Au2CdSiSeS2Te (Cm) / DFT-PBEsol (remark: doubtful: it relaxed to a cell whose proportions differ from the given one's by over 8%) / volume 23.4 Å³ per atom
monoclinic ordered Sr1.5Ca0.5Si0.5Ge0.5O4 (C2, #5) / HISS / calculated band gap 6.37 eV
hexagonal GaPtSr (P-6m2, #187) / r²SCAN+SOC / density of states within about 0.2 eV of the Fermi level 0.541 states/eV per atom / mean Fermi velocity 5.844 10⁵ m/s
Ar (Pm-3n), at 3 GPa / DFT (LDA) (remark: without LO-TO splitting) / top optical phonon 239 cm⁻¹
ScNi (Pm-3m) / RPA@PBEsol (remark: doubtful: it includes the strain energy of another functional's geometry) / energy of formation -0.49 eV per atom [measured: formation enthalpy -89.3 kJ/mol, or -0.463 eV per atom (give or take 0.024, by direct synthesis calorimetry)]
orthorhombic IrCrTe (Cmcm, #63) / rVV10 / bulk modulus 57 GPa
tetragonal Al2NP (P-4m2, #115), uniaxial [100] strain of -1.6% / DFT (LDA) (remark: doubtful: the average over energy may be far from the value at the Fermi level itself, and can even change the other way) / density of states within about 0.2 eV of the Fermi level 0.131 states/eV per atom
TaZn (P4/mmm) / hybrid DFT (HSE06) (remark: without LO-TO splitting) / top optical phonon 230 cm⁻¹
TiSi2-type titanium digermanide / DFT (LDA) (remark: without LO-TO splitting) / top optical phonon 324 cm⁻¹
tetragonal Pb2HfBaO6 (P4mm, #99) / SevenNet-l3i5 (machine-learned potential) (remark: doubtful: it relaxed to a cell whose proportions differ from the given one's by over 8%) / volume 16.3 Å³ per atom
tetragonal Al5Cu (P4/mmm, #123) / DFT (r2SCAN) / volume 15.0 Å³ per atom
BeMn3Te4 (Cm) / DFT (r2SCAN) / largest spin moment on one atom 4.442 μB
pyrite iron disulphide, pressure: 15 GPa / DFT (r2SCAN) / volume 12.1 Å³ per atom [measured: FeS2 (Pa-3) at ambient pressure: volume 13.24 Å³/atom (diffraction)]
InNiF6 (R-3), +3% uniaxial strain along [0001], other dimensions held / r²SCAN+rVV10 / largest spin moment on one atom 2.250 μB
orthorhombic In2Al2P3Bi (Amm2, #38) / DFT (LDA) / calculated band gap 0.00 eV
orthorhombic Nb2Hf2CN2 (Imm2, #44) / DFT-PBEsol / density of states within about 0.2 eV of the Fermi level 0.391 states/eV per atom / shear modulus (Hill average) 143.9 GPa / Young's modulus (Hill average) 362.9 GPa / Poisson's ratio (Hill average) 0.261 / longitudinal speed of sound in a polycrystal 6.371 km/s / transverse speed of sound in a polycrystal 3.623 km/s
B2 RhAl (Pm-3m), -3% biaxial strain in the (110) plane / hybrid DFT (HSE06) / volume 12.6 Å³ per atom
ScSb2SeS3Br (Cm) / DFT (r2SCAN) / hole mass (harmonic mean over directions) 0.512 m_e / highest zone-centre vibration of the computed cell 303.3 cm⁻¹ / energy of mixing from ScSb2S4Br and ScSb2Se4Br in the C2/m structure -8.056 meV/atom
hexagonal InCaGe (P6_3/mmc, #194) / HISS / lowest optical phonon at the zone centre (negative if imaginary) -85.87 cm⁻¹
trigonal FeLiF6 (P312, #149) / GAM (remark: without LO-TO splitting) / top optical phonon 595 cm⁻¹
ZrAu2Ga (Fm-3m) / DFT (r2SCAN) / energy of formation -0.47 eV per atom
InAl5P6 (C222), on the lattice of InAl5As6 / DD-RSH-CAM / calculated smallest direct gap 2.669 eV
tetragonal PbB2S4 (I422, #97) / DFT-PBEsol / bulk modulus 52 GPa
trigonal Ga2CrSe4 (P-3m1, #164) / DFT (r2SCAN) / density of states within about 0.2 eV of the Fermi level 0.374 states/eV per atom / spin polarisation near the Fermi level 72.00 % / largest spin moment on one atom 3.706 μB